Calculated properties

compound  symmetry  theory  result  experiment
ordered AlAs$_{0.4}$Sb$_{0.6}$  R3m, rhombohedral  r²SCAN  crystallographic density D$_x$ 4.033 g/cc; avg. NN distance r$_{NN}$ 2.546 Å; lattice parameter a 4.227 Å; Al-site bond length averaged over the 4 nearest neighbours 2.592 Å  -
Zn3SeC3  P-6m2  r²SCAN  crystallographic density D$_x$ 5.661 g/cc; avg. NN distance r$_{NN}$ 1.928 Å; lattice parameter a 3.567 Å; unit-cell edge length c 8.280 Å; average first-shell bond length around the Zn site 2.405 Å  -
ScIn3O6  Pmn21  r²SCAN  crystallographic density D$_x$ 7.035 g/cc; avg. NN distance r$_{NN}$ 2.125 Å; lattice parameter a 3.109 Å; b lattice parameter 5.674 Å; unit-cell edge length c 12.99 Å; average distance from Sc to its 7 nearest neighbors 2.278 Å  -
ZrNbS$_3$Te  P3m1, trigonal  rVV10  crystallographic density D$_x$ 4.822 g/cc; avg. NN distance r$_{NN}$ 2.603 Å; lattice parameter a 3.635 Å; unit-cell edge length c 12.28 Å; Nb-site bond length averaged over the 3 nearest neighbours 2.511 Å  -
Y-Zr-Cu compound YZr$_2$Cu  P4mm, tetragonal  r²SCAN  crystallographic density D$_x$ 6.227 g/cc; avg. NN distance r$_{NN}$ 2.935 Å; lattice parameter a 3.294 Å; unit-cell edge length c 8.231 Å; Cu-site bond length averaged over the 4 nearest neighbours 2.785 Å  -
magnesium beryllium mercury sulfide Mg$_2$BeHgS$_4$  R3m, rhombohedral  PBEsol  crystallographic density D$_x$ 3.815 g/cc; avg. NN distance r$_{NN}$ 2.329 Å; lattice parameter a 3.880 Å; unit-cell edge length c 77.41 Å; Hg-site bond length averaged over the 4 nearest neighbours 2.497 Å  -
La-Pt-Cu compound LaPt$_2$Cu  Cmmm, orthorhombic  PBEsol  crystallographic density D$_x$ 13.84 g/cc; avg. NN distance r$_{NN}$ 2.918 Å; average distance from Cu to its 12 nearest neighbors 2.930 Å  -
Eu-Cu-Sn compound EuCu$_2$Sn$_2$  C2/m, monoclinic  PBEsol  crystallographic density D$_x$ 8.242 g/cc; avg. NN distance r$_{NN}$ 2.674 Å; lattice parameter a 11.01 Å; b lattice parameter 4.241 Å; unit-cell edge length c 4.722 Å; interaxial angle β in the conventional cell 109.3 °  a = 11.1, b = 4.307, c = 4.824 Å (powder diffraction, on the paper's own axes)
La-Sc-Cu compound La$_2$ScCu  P4mm, tetragonal  PBEsol  crystallographic density D$_x$ 6.376 g/cc; avg. NN distance r$_{NN}$ 3.030 Å; lattice parameter a 3.464 Å; unit-cell edge length c 8.383 Å; Cu-site bond length averaged over the 4 nearest neighbours 2.757 Å  -
CuCdScS3  Cm  HSE06  crystallographic density D$_x$ 3.877 g/cc; avg. NN distance r$_{NN}$ 2.396 Å; lattice parameter a 13.18 Å; b lattice parameter 4.062 Å; unit-cell edge length c 5.589 Å; interaxial angle β in the conventional cell 114.8 °  -
LaInSe3  Pnma  r²SCAN  crystallographic density D$_x$ 6.066 g/cc; avg. NN distance r$_{NN}$ 2.771 Å; lattice parameter a 7.725 Å; b lattice parameter 10.03 Å; unit-cell edge length c 6.935 Å; In-site bond length averaged over the 6 nearest neighbours 2.753 Å  LaInSe3 (hexagonal): density = 5.78 g/cm³ (directly measured density, not X-ray)
scandium gallium silicide Sc$_2$GaSi$_2$  P4/mbm, tetragonal  r²SCAN  crystallographic density D$_x$ 4.141 g/cc; avg. NN distance r$_{NN}$ 2.538 Å; lattice parameter a 6.582 Å; unit-cell edge length c 3.994 Å; Sc-site bond length averaged over the 15 nearest neighbours 3.091 Å  -
Ti2WAl9  Fmmm  r²SCAN  crystallographic density D$_x$ 4.733 g/cc; avg. NN distance r$_{NN}$ 2.684 Å; lattice parameter a 5.382 Å; b lattice parameter 8.442 Å; unit-cell edge length c 16.14 Å; W-site bond length averaged over the 12 nearest neighbours 2.791 Å  -
Ta-Nb-Os-Rh compound Ta$_2$NbOs$_3$Rh$_6$  C2/m, monoclinic  r²SCAN  crystallographic density D$_x$ 15.60 g/cc; avg. NN distance r$_{NN}$ 2.727 Å; lattice parameter a 9.544 Å; b lattice parameter 5.457 Å; unit-cell edge length c 6.718 Å; interaxial angle β in the conventional cell 90.79 °  -
CdAg$_2$GeS$_3$Se  Cm, monoclinic  HSE06  crystallographic density D$_x$ 4.972 g/cc; avg. NN distance r$_{NN}$ 2.373 Å; lattice parameter a 8.098 Å; b lattice parameter 7.988 Å; unit-cell edge length c 7.170 Å; interaxial angle β in the conventional cell 124.0 °  -
cesium thallium lead chloride CsTlPb$_2$Cl$_6$  R3, rhombohedral  HSE06  crystallographic density D$_x$ 4.483 g/cc; avg. NN distance r$_{NN}$ 2.970 Å; lattice parameter a 7.956 Å; unit-cell edge length c 19.55 Å; Cs-site bond length averaged over the 6 nearest neighbours 3.610 Å  -
GaSbSe$_4$  P$\bar{4}$2c, tetragonal  HSE06+D3  crystallographic density D$_x$ 4.332 g/cc; avg. NN distance r$_{NN}$ 2.442 Å; lattice parameter a 6.448 Å; unit-cell edge length c 9.356 Å; Sb-site bond length averaged over the 4 nearest neighbours 2.495 Å  -
hafnium tantalum indium carbide Hf$_2$TaInC  P4/mmm, tetragonal  r²SCAN  crystallographic density D$_x$ 12.54 g/cc; avg. NN distance r$_{NN}$ 2.377 Å; lattice parameter a 4.579 Å; unit-cell edge length c 4.199 Å; Ta-site bond length averaged over the 2 nearest neighbours 2.099 Å  -
W-Ru-Al compound W$_2$Ru$_3$Al$_3$  P$\bar{6}$m2, hexagonal  r²SCAN  crystallographic density D$_x$ 10.82 g/cc; avg. NN distance r$_{NN}$ 2.662 Å; lattice parameter a 5.601 Å; unit-cell edge length c 4.246 Å; Al-site bond length averaged over the 12 nearest neighbours 2.738 Å  -
yttrium palladium oxide Y$_2$Pd$_2$O$_5$  P4$_2$/m, tetragonal  r²SCAN  crystallographic density D$_x$ 6.972 g/cc; avg. NN distance r$_{NN}$ 2.082 Å; lattice parameter a 6.405 Å; unit-cell edge length c 5.465 Å; average distance from Y to its 8 nearest neighbors 2.431 Å  -
Hf-Ta-Al compound Hf$_3$TaAl$_2$  P$\bar{3}$m1, trigonal  r²SCAN  crystallographic density D$_x$ 11.25 g/cc; avg. NN distance r$_{NN}$ 2.805 Å; average distance from Ta to its 14 nearest neighbors 3.066 Å  -
ordered Cd$_{0.125}$Hg$_{0.125}$Zn$_{0.75}$Se  P3m1, trigonal  r²SCAN  crystallographic density D$_x$ 5.724 g/cc; avg. NN distance r$_{NN}$ 2.485 Å; lattice parameter a 4.074 Å; unit-cell edge length c 26.99 Å; Se-site bond length averaged over the 4 nearest neighbours 2.510 Å  -
zinc tungsten selenide ZnWSe$_4$  C2/c, monoclinic  rVV10  crystallographic density D$_x$ 6.031 g/cc; avg. NN distance r$_{NN}$ 2.452 Å; lattice parameter a 7.906 Å; b lattice parameter 17.44 Å; unit-cell edge length c 5.878 Å; interaxial angle β in the conventional cell 129.8 °  -
ordered RbAl$_{0.5}$Ga$_{0.5}$Si$_{0.5}$Ge$_{0.5}$  Cm, monoclinic  r²SCAN  crystallographic density D$_x$ 3.385 g/cc; avg. NN distance r$_{NN}$ 2.885 Å; lattice parameter a 24.35 Å; b lattice parameter 4.241 Å; unit-cell edge length c 7.341 Å; interaxial angle β in the conventional cell 107.5 °  -
Ta5Mo  Cmmm  r²SCAN  crystallographic density D$_x$ 15.76 g/cc; avg. NN distance r$_{NN}$ 2.798 Å; lattice parameter a 3.261 Å; b lattice parameter 13.90 Å; unit-cell edge length c 4.651 Å; average distance from Ta to its 8 nearest neighbors 2.843 Å  -
MgYScCo2  I-4m2  r²SCAN  crystallographic density D$_x$ 4.980 g/cc; avg. NN distance r$_{NN}$ 2.534 Å; lattice parameter a 4.086 Å; unit-cell edge length c 11.03 Å; Co-site bond length averaged over the 5 nearest neighbours 2.547 Å  -
titanium nitride Ti$_3$N  R$\bar{3}$c, rhombohedral  r²SCAN  crystallographic density D$_x$ 4.754 g/cc; avg. NN distance r$_{NN}$ 2.067 Å; lattice parameter a 5.132 Å; unit-cell edge length c 14.48 Å; N-site bond length averaged over the 6 nearest neighbours 2.067 Å  -
Ca-Cu-Al compound CaCuAl  I4/mmm, tetragonal  r²SCAN  crystallographic density D$_x$ 3.347 g/cc; avg. NN distance r$_{NN}$ 2.716 Å; lattice parameter a 4.344 Å; unit-cell edge length c 13.74 Å; smallest separation between any copper atom and another atom 2.536 Å  -
tin zinc oxide Sn$_2$Zn$_3$O$_5$  R3m, rhombohedral  r²SCAN  crystallographic density D$_x$ 5.972 g/cc; avg. NN distance r$_{NN}$ 2.029 Å; lattice parameter a 3.273 Å; unit-cell edge length c 46.19 Å; Sn-site bond length averaged over the 4 nearest neighbours 2.348 Å  -
Rb$_4$HI$_2$Cl  Cmmm, orthorhombic  r²SCAN  crystallographic density D$_x$ 2.955 g/cc; avg. NN distance r$_{NN}$ 3.251 Å; lattice parameter a 10.01 Å; b lattice parameter 14.28 Å; unit-cell edge length c 4.972 Å; average distance from Cl to its 6 nearest neighbors 3.620 Å  -
Ti-Au-In compound TiAu$_3$In$_2$  P4/mmm, tetragonal  PBEsol  crystallographic density D$_x$ 12.99 g/cc; avg. NN distance r$_{NN}$ 2.866 Å; lattice parameter a 3.183 Å; unit-cell edge length c 10.96 Å; average first-shell bond length around the Au site 3.010 Å  -
TiWRuAl3  Amm2  r²SCAN  crystallographic density D$_x$ 7.756 g/cc; avg. NN distance r$_{NN}$ 2.612 Å; lattice parameter a 4.306 Å; b lattice parameter 3.234 Å; unit-cell edge length c 12.72 Å; Ru-site bond length averaged over the 12 nearest neighbours 2.779 Å  -